Crystal & Space group & Case & Functional & Result & experiment \\
\hline
trigonal In2PSb & No. 156 & - & DFT (LDA) & cell parameter a 4.319 Å; c-axis lattice parameter 7.145 Å; mass density 5.499 g/cc; ⟨d_NN⟩ 2.595 Å; shortest center-to-vertex distance in the P coordination polyhedron 2.528 Å; maximum distance from P to its first-shell neighbors 2.600 Å & - \\
Ba2InSbSe5 & Cmc21 & - & DFT-PBEsol & cell parameter a 4.283 Å; b lattice parameter 18.90 Å; c-axis lattice parameter 13.00 Å; mass density 5.718 g/cc; ⟨d_NN⟩ 2.774 Å & a = 4.305, b = 18.968, c = 13.034 Å (153 K, diffraction, on the paper's own axes); Ba2InSbSe5 (orthorhombic): density 5.65 g/cm³ (153 K, calculated from X-ray cell) \\
orthorhombic HfSi4V3 & No. 25 & under biaxial strain of +2% in the (100) plane & DFT-PBE & cell parameter a 3.039 Å; b lattice parameter 8.028 Å; c-axis lattice parameter 4.738 Å; mass density 6.373 g/cc; ⟨d_NN⟩ 2.558 Å; shortest center-to-vertex distance in the V coordination polyhedron 2.499 Å & - \\
monoclinic InMg2O6V & No. 9 & - & DFT-PBE & cell parameter a 11.11 Å; b lattice parameter 8.044 Å; c-axis lattice parameter 5.913 Å; mass density 4.177 g/cc; ⟨d_NN⟩ 1.910 Å; conventional-cell β 110.9 deg & - \\
orthorhombic Al4CuIr2Ni & No. 65 & - & DFT-PBEsol & cell parameter a 5.913 Å; b lattice parameter 11.78 Å; c-axis lattice parameter 2.954 Å; mass density 9.922 g/cc; ⟨d_NN⟩ 2.528 Å & - \\
monoclinic C3Si5 & No. 6 & - & DFT (r2SCAN) & cell parameter a 4.992 Å; b lattice parameter 2.764 Å; c-axis lattice parameter 6.939 Å; mass density 3.137 g/cc; ⟨d_NN⟩ 1.850 Å; conventional-cell β 102.7 deg & - \\
alpha-zirconium & No. 194 & at a pressure of 4 GPa & DFT-PBEsol & cell parameter a 3.138 Å; c-axis lattice parameter 5.074 Å; mass density 7.002 g/cc; ⟨d_NN⟩ 3.117 Å; shortest center-to-vertex distance in the Zr coordination polyhedron 3.117 Å; maximum distance from Zr to its first-shell neighbors 3.138 Å & Zr (hcp, P63/mmc) at ambient pressure: density 6.51 g/cm³ (293 K); Zr (hexagonal, P63/mmc) at ambient pressure: a = 3.23 Å \\
monoclinic Nb3O8Ta & No. 12 & - & DFT-PBEsol & cell parameter a 9.859 Å; b lattice parameter 5.763 Å; c-axis lattice parameter 4.925 Å; mass density 6.975 g/cc; ⟨d_NN⟩ 2.011 Å; conventional-cell β 90.05 deg & - \\
FeCoB2 & P21/m & - & DFT-PBEsol & cell parameter a 3.921 Å; b lattice parameter 3.003 Å; c-axis lattice parameter 5.182 Å; mass density 7.425 g/cc; ⟨d_NN⟩ 1.950 Å; conventional-cell β 90.65 deg & - \\
V2O3F & C2/m & - & PBE+U & cell parameter a 8.999 Å; b lattice parameter 6.525 Å; c-axis lattice parameter 8.991 Å; conventional-cell β 92.20 deg & - \\
orthorhombic GaInPSb & No. 25 & under biaxial strain of +0.8% in the (010) plane & DFT-PBEsol & cell parameter a 4.219 Å; b lattice parameter 4.233 Å; c-axis lattice parameter 6.078 Å; mass density 5.160 g/cc; ⟨d_NN⟩ 2.529 Å; shortest center-to-vertex distance in the Sb coordination polyhedron 2.623 Å & - \\
VCl3 (vanadium(III) chloride) & - & two-dimensional structure & DFT-PBEsol & cell parameter a 5.904 Å; ⟨d_NN⟩ 2.354 Å; thickness between the outermost atoms 2.715 Å; shortest center-to-vertex distance in the Cl coordination polyhedron 2.354 Å; maximum distance from Cl to its first-shell neighbors 2.354 Å & - \\
rock-salt cesium chloride & - & at a pressure of 1.5 GPa & DFT-PBEsol & cell parameter a 6.716 Å; mass density 3.692 g/cc; ⟨d_NN⟩ 3.358 Å; shortest center-to-vertex distance in the Cl coordination polyhedron 3.358 Å; maximum distance from Cl to its first-shell neighbors 3.358 Å; ΔV/V -7.808 % & CsCl (halite type, Fm-3m) at ambient pressure: density 3.23 g/cm³ (high-temperature phase); CsCl (rock-salt, Fm-3m) at ambient pressure: a = 7.034 Å \\
orthorhombic Fe2LaO6Y & No. 26 & - & PBE+U & cell parameter a 7.832 Å; b lattice parameter 5.442 Å; c-axis lattice parameter 5.650 Å & - \\
hexagonal MnTe (manganese(II) telluride) & No. 194 & under biaxial strain of +0.5% in the (11-20) plane & DFT-PBEsol & cell parameter a 4.000 Å; mass density 7.006 g/cc; ⟨d_NN⟩ 2.785 Å; shortest center-to-vertex distance in the Te coordination polyhedron 2.785 Å; maximum distance from Te to its first-shell neighbors 2.792 Å; strain component in the direction normal to (11-20) -0.332 % & unstrained MnTe (hexagonal, P63/mmc): density 6 g/cm³ (298 K); unstrained MnTe (α, NiAs type, P63/mmc): a = 4.143 Å (293 K) \\
monoclinic MoSi4W & No. 12 & - & DFT (LDA) & cell parameter a 8.406 Å; b lattice parameter 3.182 Å; c-axis lattice parameter 6.364 Å; mass density 8.266 g/cc; ⟨d_NN⟩ 2.577 Å; conventional-cell β 112.2 deg & - \\
hexagonal AlBN2 & No. 187 & - & PBE+D3(BJ) & cell parameter a 2.868 Å; mass density 2.080 g/cc; ⟨d_NN⟩ 1.656 Å & - \\
hexagonal MgO3Zn2 & No. 186 & - & DFT-PBEsol & cell parameter a 3.256 Å; c-axis lattice parameter 15.50 Å; mass density 4.739 g/cc; ⟨d_NN⟩ 1.973 Å & - \\
Ir4CoCu4Al7 & Cmm2 & -2.25% biaxial strain in the (100) plane & DFT (LDA) & cell parameter a 5.133 Å; b lattice parameter 7.745 Å; c-axis lattice parameter 10.07 Å; mass density 10.54 g/cc; ⟨d_NN⟩ 2.477 Å; shortest center-to-vertex distance in the Al coordination polyhedron 2.456 Å & - \\
trigonal AlInN2 & No. 156 & under biaxial strain of +1% in the (0001) plane & DFT-PBEsol & cell parameter a 3.340 Å; c-axis lattice parameter 5.417 Å; mass density 5.387 g/cc; ⟨d_NN⟩ 1.960 Å; shortest center-to-vertex distance in the N coordination polyhedron 1.869 Å; maximum distance from N to its first-shell neighbors 2.181 Å & - \\
monoclinic Cu7InO4 & No. 12 & uniaxial strain ε = -0.5% along [001] & DFT-PBE & cell parameter a 6.431 Å; b lattice parameter 6.067 Å; c-axis lattice parameter 9.172 Å; mass density 5.863 g/cc; ⟨d_NN⟩ 1.908 Å; shortest center-to-vertex distance in the In coordination polyhedron 2.536 Å & - \\
orthorhombic Al3CoCu2 & No. 42 & - & DFT-PBEsol & cell parameter a 4.683 Å; b lattice parameter 8.899 Å; c-axis lattice parameter 7.685 Å; mass density 5.536 g/cc; ⟨d_NN⟩ 2.426 Å & - \\
rhombohedral InO6Sc3 & No. 146 & uniaxial strain ε = -1.2% along [0001] & DFT-PBE & cell parameter a 5.434 Å; c-axis lattice parameter 14.33 Å; mass density 4.698 g/cc; ⟨d_NN⟩ 2.085 Å; shortest center-to-vertex distance in the O coordination polyhedron 2.076 Å; maximum distance from O to its first-shell neighbors 2.300 Å & - \\
ScSn2BiO6 & Imm2 & -1.5% biaxial strain in the (001) plane & DFT-PBE & cell parameter a 5.893 Å; b lattice parameter 8.146 Å; c-axis lattice parameter 6.370 Å; mass density 6.379 g/cc; ⟨d_NN⟩ 2.079 Å; shortest center-to-vertex distance in the O coordination polyhedron 1.963 Å & - \\
tetragonal AgTe2Y & No. 123 & at a pressure of 1 GPa & DFT-PBE & cell parameter a 4.316 Å; c-axis lattice parameter 6.111 Å; mass density 6.594 g/cc; ⟨d_NN⟩ 3.052 Å; avg. NN distance at the Y site (6 neighbors) 3.053 Å & AgTe2Y (trigonal, CuScS2 type, P3m1) at ambient pressure: density 6.6 g/cm³ (X-ray) \\
WO2Cl2 & Pmc21 & -1% uniaxial strain along [100] & rev-vdW-DF2 & cell parameter a 7.922 Å; b lattice parameter 3.871 Å; c-axis lattice parameter 7.667 Å; mass density 4.051 g/cc; ⟨d_NN⟩ 1.996 Å; shortest center-to-vertex distance in the W coordination polyhedron 1.785 Å & unstrained WO2Cl2 (phase not stated): density 4.67 g/cm³ \\
hexagonal ZnSiN2 (zinc silicon nitride) & No. 187 & - & PBE+D3(BJ) & cell parameter a 3.141 Å; c-axis lattice parameter 5.411 Å; mass density 4.362 g/cc; ⟨d_NN⟩ 1.814 Å; shortest center-to-vertex distance in the Zn coordination polyhedron 1.814 Å; maximum distance from Zn to its first-shell neighbors 1.814 Å & - \\
trigonal NNbTa & No. 156 & - & DFT-PBEsol & cell parameter a 3.097 Å; c-axis lattice parameter 4.810 Å; mass density 11.97 g/cc; ⟨d_NN⟩ 2.153 Å; shortest center-to-vertex distance in the N coordination polyhedron 2.149 Å; maximum distance from N to its first-shell neighbors 2.160 Å & - \\
orthorhombic AlB7N8 & No. 42 & - & r2SCAN+D3(BJ) & cell parameter a 5.172 Å; b lattice parameter 12.91 Å; c-axis lattice parameter 8.958 Å; mass density 2.384 g/cc; ⟨d_NN⟩ 1.471 Å; shortest center-to-vertex distance in the Al coordination polyhedron 1.650 Å & - \\
GeSe & - & sheet & DFT-PBEsol & cell parameter a 3.944 Å; b lattice parameter 4.044 Å; ⟨d_NN⟩ 2.504 Å; thickness between the outermost atoms 2.650 Å; shortest center-to-vertex distance in the Ge coordination polyhedron 2.504 Å; maximum distance from Ge to its first-shell neighbors 2.673 Å & - \\
tetragonal AlGaN2 & No. 123 & uniaxial strain ε = +1% along [110] & DFT-PBEsol & cell parameter a 2.938 Å; c-axis lattice parameter 4.131 Å; mass density 5.811 g/cc; ⟨d_NN⟩ 2.064 Å; shortest center-to-vertex distance in the Al coordination polyhedron 2.064 Å; maximum distance from Al to its first-shell neighbors 2.091 Å & - \\
hexagonal O8Sn3Zn2 & No. 186 & - & DFT-PBEsol & cell parameter a 6.268 Å; c-axis lattice parameter 9.302 Å; mass density 6.452 g/cc; ⟨d_NN⟩ 2.032 Å; shortest center-to-vertex distance in the O coordination polyhedron 2.007 Å; maximum distance from O to its first-shell neighbors 2.271 Å & - \\